{"formula": "monoclinic cesium hydrogen sulfide (CsHS)", "sg": "No. 11", "xc": "AFQMC", "cohesive energy [eV/atom]": 2.993}
{"formula": "rhombohedral Ga2Al3P3As2", "sg": "No. 160", "case": "+1% biaxial strain in the (0001) plane, other dimensions held", "xc": "DFT-PBEsol", "energy relative to the unstrained cell [meV/atom]": 2.576, "mean in-plane stress, positive in tension [GPa]": 1.898}
{"formula": "monoclinic AsPTe3", "sg": "No. 10", "xc": "DFT (LDA)", "formation energy [eV/atom]": 0.06}
{"formula": "SrSn2", "sg": "P-3m1", "xc": "DFT-r2SCAN", "elastic constant C33 [GPa]": 47.25, "elastic constant C44 [GPa]": 27.75, "Poisson's ratio (Hill average)": 0.266, "longitudinal speed of sound in a polycrystal [km/s]": 3.512, "transverse speed of sound in a polycrystal [km/s]": 1.983, "elastic Debye temperature [K]": 204.4}
{"formula": "rhombohedral Si3Ge11", "sg": "No. 160", "xc": "DFT-PBEsol", "remark": "doubtful", "mean electron effective mass [m_e]": 0.05}
{"formula": "tetragonal Na2CdPbO4", "sg": "No. 121", "xc": "DFT-r2SCAN", "formation energy [eV/atom]": -1.29}
{"formula": "monoclinic molybdenum diphosphide (MoP2)", "sg": "No. 12", "case": "at 9 GPa", "observed": "MoP2 (C2/m): c = 7.472 Å (X-ray diffraction, on the paper's own axes)", "xc": "DFT-r2SCAN", "lattice constant a [Å]": 8.368, "lattice constant b [Å]": 3.109, "lattice constant c [Å]": 7.405, "density [g/cm³]": 6.244, "mean distance to the nearest neighbour [Å]": 2.359, "shortest distance from P to its first shell of neighbours [Å]": 2.163}
{"formula": "Y2ScInN4", "sg": "Pmmm", "xc": "WC", "hole mass (harmonic mean over directions) [m_e]": 0.339}